First-principles data

We ran DFT-HSE06 on Sc3Se2S (space group Immm) and found that its average volume per atom is 19.3 Å³/atom.
When LGSe (LiGaSe2) (space group P-4m2) is calculated with DFT-HSE06, the average volume per atom is 23.1 Å³/atom. Experiment gives LiGaSe2 (Pna21) a volume of 22.98 Å³/atom (diffraction).
We ran DFT-HSE06 on Ba4SiGeO8 (space group Pmn2_1) (under 16 GPa pressure) and found that its average volume per atom is 14.1 Å³/atom.
We ran r²SCAN+rVV10 on Pb5SnS4Se2 (space group P-3m1) and found that its average volume per atom is 26.8 Å³/atom.
When Li2ScBS4 (space group I-4) is calculated with PET-OMAD-S (machine-learned potential), the average volume per atom is 18.6 Å³/atom.
We ran DFT (LDA) on MgPd5 (space group Cmmm) and found that its average volume per atom is 14.3 Å³/atom.
When La4N2S3 (space group C2/c) (-1.5% uniaxial strain along [010]) is calculated with DFT-PBEsol, the average volume per atom is 22.7 Å³/atom.
When IrAl2 (space group Fm-3m) is calculated with optB88-vdW, the average volume per atom is 17.4 Å³/atom.
When SrCaAl4Pt2Pb2 (space group Amm2) is calculated with rev-vdW-DF2, the average volume per atom is 23.0 Å³/atom.
When Mg4HgSe2Te3 (space group Imm2) is calculated with DFT-PBEsol, the average volume per atom is 30.5 Å³/atom.
We ran SevenNet-l3i5+D3(BJ) (machine-learned potential) on KRbMgZn2Se4 (space group Cm) and found that its average volume per atom is 25.1 Å³/atom.
When Au3AsSe4 (space group I-42m) is calculated with DFT (LDA), the average volume per atom is 25.5 Å³/atom.
When Ag2InAlS2Se2 (space group P1) is calculated with MACE-MPA-0 (machine-learned potential), the average volume per atom is 25.3 Å³/atom.
When Ti4CAs2N (space group P-3m1) is calculated with DFT-r2SCAN, the average volume per atom is 13.0 Å³/atom.
When pyrite-type GeN2 is calculated with SCAN, the average volume per atom is 8.6 Å³/atom.
When Pb4CdSTe4 (space group R-3m) (under 4 GPa pressure) is calculated with CAM-B3LYP, the average volume per atom is 30.1 Å³/atom.
We ran MACE-MPA-0+D3(BJ) (machine-learned potential) on ScAl3Ga2N6 (space group P3m1) and found that its average volume per atom is 11.4 Å³/atom.
When B2PSb (space group C2/m) is calculated with DFT-PBEsol, the average volume per atom is 12.6 Å³/atom.
When W2MoGeC4 (space group P3m1) (under biaxial strain of -1% in the (11-20) plane) is calculated with DFT-PBEsol, the average volume per atom is 12.3 Å³/atom.
When ordered Sc0.5Al0.5N (space group R-3m) is calculated with SCAN+rVV10, the average volume per atom is 9.8 Å³/atom.
We ran PET-MAD-S 1.6 (machine-learned potential) on MnRe3Ga4Si4 (space group I4mm) (+1.5% uniaxial deformation along [110]) and found that its average volume per atom is 13.4 Å³/atom.
We ran SevenNet-0 (machine-learned potential) on VMn2Al (space group Fm-3m) and found that its average volume per atom is 12.3 Å³/atom.
When SnMgSe2 (space group P6_3mc) is calculated with r²SCAN+rVV10, the average volume per atom is 28.1 Å³/atom.
We ran BEEF-vdW on NbVAu2Al2 (space group C2/m) and found that its average volume per atom is 16.5 Å³/atom.